Simulation summary

According to PBE, a (11$\bar{2}$0)-oriented surface of ZnMgSSe (space group P3m1, #156) (8.1 Å film) has an ionization potential (IP) of 6.16 eV.
According to PBE, a film with its surfaces parallel to the (010) planes of CaSrH$_4$ (about 14 Å thick (on the ordered crystal's own axes), with Br for the outermost H) has an ionization potential (IP) of 6.06 eV.
According to LDA, a (11$\bar{2}$0)-oriented surface of ZnMgO$_2$ (space group P3m1, #156) (9.8 Å film) has an ionization potential (IP) of 6.02 eV.
At the LDA level, a (11$\bar{2}$0)-oriented surface of Ga$_5$P$_2$As$_2$Sb (space group R3m, #160) (6.1 Å film) shows an ionization potential (IP) of 5.22 eV.
At the LAK level, a (010)-oriented surface of SnPb$_4$Se$_5$ (space group R$\bar{3}$m, #166) (4.3 Å film) shows an ionization potential (IP) of 4.68 eV.
At the PBE+D3(BJ) level, a (11$\bar{2}$0)-oriented surface of Cd$_2$SSe (space group P3m1, #156) (6.4 Å film) shows an ionization potential (IP) of 5.94 eV.
At the rev-vdW-DF2 level, a nanosheet of GeSb$_2$Se$_4$ (space group R3m, #160) (1 layer) (remark: doubtful) shows an ionization potential (IP) of 5.81 eV.
At the revPBE level, a nanosheet of CdI2-type hafnium disulfide (2 layers) shows an ionization potential (IP) of 6.30 eV.
At the LDA level, a (110)-oriented surface of cadmium telluride (CdTe) (6.8 Å film) shows an ionization potential (IP) of 5.38 eV. When it is measured, the ionisation energy is 5.78 eV ((110) face, photothreshold).
According to HSE06@PBE, a nanosheet of ZnSn$_3$O$_4$ (space group Pmm2, #25) (3 layers) (remark: doubtful) has an ionization potential (IP) of 4.18 eV.
At the HSE06 level, a (101)-oriented surface of lanthanum oxytelluride (La$_2$O$_2$Te) (space group I4/mmm, #139) (11.8 Å film) shows an ionization potential (IP) of 3.13 eV.
At the PBE level, a (100)-oriented surface of Ge$_2$Si$_5$C (space group I$\bar{4}$, #82) (13.2 Å film) shows an ionization potential (IP) of 4.85 eV.
At the r2SCAN level, a (11$\bar{2}$0)-oriented surface of Zn$_4$CdS$_5$ (space group R3m, #160) (5.8 Å film) shows an ionization potential (IP) of 6.20 eV.
According to r2SCAN+rVV10, a (10$\bar{1}$0)-oriented surface of Ge$_3$Si (space group P6$_3$mc, #186) (7.0 Å film, hydrogen-capped) has an ionization potential (IP) of 4.75 eV.
At the HSE03 level, a (111) film of Li2Te (about 11 Å thick) shows an ionization potential (IP) of 5.01 eV.
At the revPBE+D3(BJ) level, a (100)-oriented surface of Ga$_2$BAs$_3$ (space group Imm2, #44) (7.6 Å film) shows an ionization potential (IP) of 4.82 eV.
At the SCAN level, a (010)-oriented surface of VNbO$_5$ (space group Cm, #8) (5.6 Å film) shows an ionization potential (IP) of 7.53 eV.
According to PBE, a nanosheet of Mo$_3$TeSe$_5$ (remark: doubtful) has an ionization potential (IP) of 5.05 eV.
According to PBEsol, a (11$\bar{2}$0)-oriented surface of Al$_2$NP (space group P3m1, #156) (5.2 Å film) has an ionization potential (IP) of 5.39 eV.
At the r2SCAN+D4 level, a sheet of InSe shows an ionization potential (IP) of 6.23 eV.
According to PBE0@PBE, a nanosheet of SnGeSSe (space group P2$_1$/m, #11) (1 layer) has an ionization potential (IP) of 5.29 eV.
At the LDA+SOC level, a sheet of BiSbSTe2 (space group R3m) (2 layers) (remark: doubtful) shows an ionization potential (IP) of 5.07 eV.
According to PBEsol, a (010)-oriented surface of GeSiO$_4$ (space group P2$_1$2$_1$2, #18) (9.4 Å film) has an ionization potential (IP) of 7.45 eV.
According to PBE, a (11$\bar{2}$0)-oriented surface of CuPt-ordered In$_2$PAs (space group R3m, #160) (8.5 Å film) has an ionization potential (IP) of 5.12 eV.
According to PBE+D2, a (111)-oriented surface of carbon (C) (space group Fd$\bar{3}$m, #227) (16.4 Å film, hydrogen-capped) has an ionization potential (IP) of 3.44 eV.
At the r2SCAN+rVV10 level, a (100)-oriented surface of α-cristobalite silica (5.0 Å film) shows an ionization potential (IP) of 8.92 eV. Experiment gives SiO2 (amorphous) an ionisation energy of 9.4 eV.
At the HSE03 level, a (0001)-oriented surface of lonsdaleite germanium (16.5 Å film, hydrogen-capped) shows an ionization potential (IP) of 4.36 eV.
At the HSE06@PBE level, a sheet of orthorhombic GeS (space group Pnma) (3 layers) shows an ionization potential (IP) of 5.22 eV. When GeS (orthorhombic (GeS-type, Pnma)) is measured, the ionisation energy is 5.7 eV (photoemission).
According to PBE+D3(BJ), a (11$\bar{2}$0)-oriented surface of CuLuNI (space group P3m1, #156) (5.6 Å film) has an ionization potential (IP) of 3.50 eV.
At the PBEsol level, a (11$\bar{2}$0)-oriented surface of AlGaSb$_2$ (space group R3m, #160) (13.0 Å film) shows an ionization potential (IP) of 4.66 eV.
At the HSE06+D3(BJ) level, a (10$\bar{1}$0)-oriented surface of 2H delafossite CuGaO$_2$ (10.5 Å film) shows an ionization potential (IP) of 5.85 eV.
At the r2SCAN level, a (11$\bar{2}$0)-oriented surface of CaGeSi (space group R3m, #160) (3.9 Å film) (remark: doubtful) shows an ionization potential (IP) of 3.03 eV.